DFT results

La9MgIn2 [P4/mmm, no. 123]; r2SCAN; volume per atom: 33.1 A^3/atom
AgSb4Se7 [P-3m1]; r²SCAN+rVV10; volume per atom: 25.8 A^3/atom
Pu4Cl5F4 [I4/m, no. 87]; r2SCAN; volume per atom: 19.7 A^3/atom
BaPtAl4 [Pmma, no. 51]; r2SCAN; volume per atom: 21.9 A^3/atom
Tl2NpI2Br4 [C2/m, no. 12]; r²SCAN+U; volume per atom: 39.0 A^3/atom
CrZn3 [Cmcm]; r2SCAN; volume per atom: 14.2 A^3/atom
Rb3K3Te4Se2 [P-62m, no. 189]; r²SCAN+rVV10; volume per atom: 41.4 A^3/atom
C14H13ClN2PdS [P-1, no. 2]; r²SCAN+rVV10; volume per atom: 10.3 A^3/atom
Sc8Mo [I4/mmm, no. 139]; r2SCAN; volume per atom: 23.2 A^3/atom
Ti6ON [P-31c, no. 163]; r2SCAN; volume per atom: 13.6 A^3/atom
Hf2ZrRu3 [P4/mmm, no. 123]; r2SCAN; volume per atom: 17.0 A^3/atom
NiV2Se5 [Cmcm, no. 63]; r²SCAN+rVV10; volume per atom: 20.2 A^3/atom
CaPtV2O8 [P-3m1]; r2SCAN; volume per atom: 14.0 A^3/atom
Y2AgO2 [I4/mmm, no. 139]; r2SCAN; volume per atom: 18.2 A^3/atom
Sr14Al8Bi3 [R-3, no. 148]; r2SCAN; volume per atom: 34.9 A^3/atom
BaNbAsO6 [P312, no. 149]; r2SCAN; volume per atom: 14.7 A^3/atom
Hf2ZnAl3 [P63/mmc, no. 194]; r2SCAN; volume per atom: 16.8 A^3/atom
C21H15NS2 [P-1, no. 2]; r²SCAN+rVV10; volume per atom: 10.3 A^3/atom
C7H7Br2N [P21/c, no. 14]; r²SCAN+rVV10; volume per atom: 11.6 A^3/atom
Mn2TiS4 [C2/m, no. 12]; r2SCAN; volume per atom: 18.0 A^3/atom
LiYPtGe2 [I-4m2]; r2SCAN; volume per atom: 17.6 A^3/atom
Na3In2GaO6 [C2/m, no. 12]; r2SCAN; volume per atom: 11.7 A^3/atom
K2NaNpBr6 [P21/c]; r²SCAN+rVV10; volume per atom: 33.0 A^3/atom
Gd2Mn3Cu9P7 [P-6]; r2SCAN; volume per atom: 14.2 A^3/atom; vs measured: volume = 14.43 Å³/atom (173 K, diffraction)
C26H22Br2N2O4 [P-1, no. 2]; r²SCAN+rVV10; volume per atom: 9.9 A^3/atom
NiAs2 (nickel diarsenide) [Pbca, no. 61]; r2SCAN; volume per atom: 16.0 A^3/atom; vs measured: volume = 15.86 Å³/atom (diffraction)
ScMgRuCu [F-43m, no. 216]; r2SCAN; volume per atom: 15.7 A^3/atom
Ni4AuSe8 [F-43m, no. 216]; r2SCAN; volume per atom: 20.1 A^3/atom
KGdFeO3 [Cmcm]; r²SCAN+U; volume per atom: 17.3 A^3/atom
C12H24Br8Fe3N24 [P-3]; r²SCAN+rVV10; volume per atom: 12.8 A^3/atom
ordered Mg1.5Zn3.5Ag [R-3m, no. 166]; r2SCAN; volume per atom: 16.5 A^3/atom
V4FeIr5 [P4/mmm, no. 123]; r2SCAN; volume per atom: 13.7 A^3/atom